DFT results

r²SCAN+rVV10 run on Y₂CaSe₄ in #227 finished: harmonic average of the effective mass of holes over crystal directions = 0.740 m₀
optB86b-vdW run on Li₄SiGeO₆ in #8 finished: harmonic average of the effective mass of holes over crystal directions = 2.671 m₀
mBJ run on HfGeSi₄N₈ in #6 (remark: doubtful) finished: harmonic average of the effective mass of holes over crystal directions = 1.957 m₀
vdW-DF-cx run on YSc₂AlN₄ in #10 (remark: doubtful: the gap is so narrow that the bands may be inverted) finished: harmonic average of the effective mass of holes over crystal directions = 0.314 m₀
DFT-LDA run on In₂TeSe in #8, atomically thin sheet, 2 layers finished: harmonic average of the effective mass of holes over crystal directions = 2.399 m₀
DFT (PBEsol) run on Zn₅HgS₆ in #6 finished: harmonic average of the effective mass of holes over crystal directions = 0.362 m₀
PBE+U run on BaPbTiSnO6 in F-43m (remark: doubtful) finished: harmonic average of the effective mass of holes over crystal directions = 1.657 m₀
r²SCAN+rVV10 run on BiAsSb₂Se₃Te₃ in #6 finished: harmonic average of the effective mass of holes over crystal directions = 0.159 m₀
DFT (PBEsol) run on HfSiC₂ in #186 finished: harmonic average of the effective mass of holes over crystal directions = 0.387 m₀, Voigt–Reuss–Hill shear modulus = 56.36 GPa, VRH Young's modulus = 152.6 GPa, elastic tensor component C11 = 291.2 GPa, elastic tensor component C12 = 101.4 GPa
PBE+D3(BJ) run on La4Al3GaO12 in R-3 (remark: doubtful) finished: harmonic average of the effective mass of holes over crystal directions = 1.661 m₀
mBJ run on CdGa₂S₄ in #5 finished: harmonic average of the effective mass of holes over crystal directions = 0.710 m₀ [experiment: CdGa2S4 (I-4): hole mass = 0.59 m_e (single crystal, 10 K, analysis of measured exciton spectra)]
DFT (PBEsol) run on TiSiO₄ in #26 (remark: doubtful) finished: harmonic average of the effective mass of holes over crystal directions = 1.657 m₀
PBE+D3 run on In₆AlGaP₈ in #1 finished: harmonic average of the effective mass of holes over crystal directions = 0.188 m₀
DFT (PBE) run on In₂Ga₂AlP₅ in #160 finished: harmonic average of the effective mass of holes over crystal directions = 0.228 m₀
PBE+D3(BJ) run on Sn2S3Se in Pm, sheet, 1 layer finished: harmonic average of the effective mass of holes over crystal directions = 0.465 m₀
PBE+D3(BJ) run on Li₄TeSeO₈ in #38 finished: harmonic average of the effective mass of holes over crystal directions = 2.437 m₀
DFT (PBEsol) run on Mg₃AsP in #67 finished: harmonic average of the effective mass of holes over crystal directions = 0.468 m₀, Voigt–Reuss–Hill shear modulus = 36.09 GPa, VRH Young's modulus = 89.12 GPa, highest Γ-point phonon frequency of the simulation cell = 371.6 cm⁻¹, Poisson's ratio from the Hill-averaged bulk and shear moduli = 0.235, vL (polycrystal) = 6.262 km s⁻¹
r²SCAN+D3(BJ) run on 3R-MoS₂ in #160 finished: harmonic average of the effective mass of holes over crystal directions = 0.707 m₀ [experiment: MoS2 (2H, P63/mmc): hole mass = 0.8 m_e (in the basal plane, 20 K, ARPES)]
GLLB-SC run on HfGe₂N₄ in #227 finished: harmonic average of the effective mass of holes over crystal directions = 0.843 m₀
r2SCAN meta-GGA run on InGa2Al3P6 in Cm finished: harmonic average of the effective mass of holes over crystal directions = 0.373 m₀
rVV10 run on CdCl₂ in #166, atomically thin sheet, 1 layer finished: harmonic average of the effective mass of holes over crystal directions = 1.087 m₀
DFT (PBE) run on ScAlO3 in R3c finished: harmonic average of the effective mass of holes over crystal directions = 1.119 m₀, Voigt–Reuss–Hill shear modulus = 99.23 GPa, VRH Young's modulus = 251.8 GPa, elastic tensor component C11 = 368.1 GPa, elastic tensor component C12 = 167.9 GPa [experiment: ScAlO3 (perovskite, Pnma): shear modulus = 140 GPa (isotropic aggregate value)]
r²SCAN+D3(BJ) run on SnSSe in C2/m (remark: doubtful) finished: harmonic average of the effective mass of holes over crystal directions = 0.799 m₀
PBE+D3(BJ) run on FeOCl-type ZrNBr, atomically thin sheet, 1 layer finished: harmonic average of the effective mass of holes over crystal directions = 0.498 m₀